DFT results

formula & symmetry & system & functional & remark & result & experimental value \\
\hline
ZrTiSb2 & P21 & (001) surface, 11.0 Å film & DFT-LDA & doubtful: it includes the strain energy of another functional's geometry & γ$_{surf}$ 1.71 J/m^2 & - \\
ZrW$_2$MoSe$_8$ & Pmm2, #25 & - & rev-vdW-DF2 & - & density of states within about 0.4 eV of the Fermi energy 0.341 states/eV per atom & - \\
Sr$_2$N$_2$Cl & C2/c, #15 & - & HSE06 hybrid DFT & doubtful: it includes the strain energy of another functional's geometry & formation energy -1.15 eV/atom & - \\
WAlO4 & C2/m & V substituting for W, 1 in 6 & DFT (PBEsol) & - & energy of substitution -0.49 eV & - \\
Hf3N & R-3c & Zr substituting for Hf, 1 in 24 & DFT (PBEsol) & - & energy of substitution 0.00 eV & - \\
In3AlSb4 & R3m & Se substituting for Sb (site 2 of 8), 4.17% Se & HSE06 hybrid DFT & - & computed widest gap in the density of states around E$_F$ 0.260 eV; computed E$_{gap}$ (HOMO-LUMO) 0.000 eV & - \\
Ag2SnS2Se & Cmc21 & (100) surface, 6.1 Å film & HSE06 hybrid DFT & - & ionisation energy 6.43 eV & - \\
Ni5Co5Cu & Cm & - & MACE-MPA-0 (machine-learned potential) & - & arithmetic mean of the Voigt and Reuss shear moduli 103.8 GPa; Young's modulus E in the Hill approximation 266.7 GPa; Γ-point frequency of the computational cell's topmost phonon branch 251.2 1/cm; enthalpy of mixing ΔH$_{mix}$ from the C2/m end members Ni$_5$Cu$_6$ and Ni$_5$Co$_6$ 23.07 meV/atom; Poisson's ratio (Hill) 0.285; polycrystalline longitudinal elastic wave velocity v$_l$ 6.226 km/s & - \\
ordered Cd$_{0.6}$Zn$_{0.4}$Se$_{0.2}$S$_{0.8}$ & Cm, #8 & - & DFT (PBEsol) & - & cell parameter a 6.939 Å; b 4.012 Å; cell parameter along the c axis 16.76 Å; mass density 4.850 g/cm3; mean nearest-neighbor separation 2.414 Å; avg. distance from S to its 4 NNs 2.443 Å & - \\
TiHfZrTaSe$_8$ & P2/m, #10 & - & r2SCAN+D3(BJ) & - & mass density 6.615 g/cm3; mean nearest-neighbor separation 2.621 Å; cell parameter a 6.316 Å; b 3.645 Å; cell parameter along the c axis 12.32 Å; lattice parameter β (conventional cell) 90.06 degrees & - \\
BaSrNb4O12 & P2/m & - & r2SCAN meta-GGA & - & V/N 13.6 A^3/atom & - \\
SrSn$_2$Te$_3$ & Immm, #71 & (010) surface plane, 9.6 Å film & HSEsol & - & computed minimum direct band gap 1.245 eV & - \\
MgHg$_2$SeTe$_2$ & Cm, #8 & (010) surface plane, 6.8 Å film & r2SCAN meta-GGA & - & computed energy gap 1.61 eV & - \\
Ti$_3$VC$_2$N$_2$ & Cm, #8 & (010) surface plane, 7.4 Å film & HSE06 hybrid DFT & - & work function Φ 3.54 eV & - \\
CaTi2O4-type MgAl$_2$O$_4$ & - & Te incorporated on the Al sublattice (Te$_{\mathrm{Al}}$), 1 in 12 & SCAN+rVV10 & - & total spin moment per cell 0.999 μB; largest atomic spin magnetic moment 0.347 μB & - \\
Zr$_2$CoGa & P2$_1$/m, #11 & Mo incorporated on the Zr sublattice (Mo$_{\mathrm{Zr}}$) (16-fold site), 1 in 16 & SevenNet-l3i5 (machine-learned potential) & - & energy of substitution 0.77 eV & - \\
C$_3$N$_2$H$_4$I & C2/m, #12 & 2D form, 1 layer & HSE06+D3 & - & computed minimum direct band gap 3.742 eV & - \\
Sc2HfRu3 & P-3m1 & Pd substituting for Ru (next to 1 Hf and 7 Sc), 1 in 18 & HSE06 hybrid DFT & - & density of states within about 0.4 eV of the Fermi energy 0.397 states/eV per atom & - \\
Hf4Se5Te3 & Pm & neutral Hf vacancy (next to 3 Se and 3 Te), 24-atom cell, from the pure elements & r2SCAN+D3(BJ) & - & defect formation energy 6.18 eV & - \\
Sn$_2$Ge$_3$Si & Cm, #8 & - & r2SCAN meta-GGA & - & cell parameter a 7.267 Å; b 12.56 Å; cell parameter along the c axis 4.182 Å; mass density 5.145 g/cm3; mean nearest-neighbor separation 2.486 Å; avg. distance from Si to its 4 NNs 2.434 Å & - \\
ordered Ta$_{0.5}$Nb$_{0.5}$Co$_2$ & P$\bar{6}$m2, #187 & neutral Co monovacancy (V$_{\mathrm{Co}}$) (site 3 of 3), 36-atom cell & PBEsol+DMFT & - & maximum dynamically screened moment of a d shell in the paramagnetic state 0.442 μB; instantaneous d-shell moment (maximum over sites) 1.763 μB & - \\
KCNSe & P2$_1$/c, #14 & (010) surface plane, 11.2 Å film & HSE12 & - & EA 1.35 eV & - \\
beta-Mg$_2$Si & - & - & N12 & - & formation energy -0.06 eV/atom & formation enthalpy -67 kJ/mol \\
Bi4S5Se & C2/m & (010) surface, 6.1 Å film & HSE06 hybrid DFT & - & computed minimum direct band gap 1.292 eV & - \\
Ag$_2$CuAl$_2$ & R$\bar{3}$m, #166 & (10$\bar{1}$1) surface plane, 4.9 Å film & HSE06 hybrid DFT & - & computed energy gap 0.00 eV & - \\
TaMoCuAl$_8$ & Cm, #8 & neutral Al monovacancy (V$_{\mathrm{Al}}$) (next to 8 Al, 1 Mo and 3 Ta), 33-atom cell & r2SCAN meta-GGA & - & average outward breathing displacement of the defect's nearest neighbours -0.055 Å; largest host-atom relaxation distance 0.227 Å & - \\
Ta$_2$Co$_2$AlSb & I$\bar{4}$2d, #122 & - & mBEEF & - & computed widest gap in the density of states around E$_F$ 0.930 eV; computed E$_{gap}$ (HOMO-LUMO) 0.930 eV & - \\
ordered Sn$_{0.4}$Ge$_{0.6}$S$_{0.2}$Se$_{0.8}$ & Cm, #8 & - & DFT (PBEsol) & - & computed E$_{gap}$ (HOMO-LUMO) 0.175 eV & - \\
BaAl$_2$S$_4$ & I422, #97 & (100) surface plane, 3.8 Å film & r2SCAN+D4 & - & EA 2.57 eV & - \\
Pt$_2$PdNi$_6$ & P4$_2$/mnm, #136 & (100) surface plane, 15.3 Å film & DFT (PBEsol) & - & mean nearest-neighbor separation 2.454 Å; film thickness measured between the outermost atomic centers 14.03 Å; smallest interatomic separation 2.321 Å & - \\
InAl$_2$Sb$_3$ & Cc, #9 & Zn incorporated on the In sublattice (Zn$_{\mathrm{In}}$), 1 in 6 & HSE06 hybrid DFT & - & computed widest gap in the density of states around E$_F$ 1.526 eV; computed E$_{gap}$ (HOMO-LUMO) 0.000 eV & - \\
TiTaSb & I4/mmm, #139 & - & vdW-DF-cx & doubtful: it includes the strain energy of another functional's geometry & formation energy -0.30 eV/atom & - \\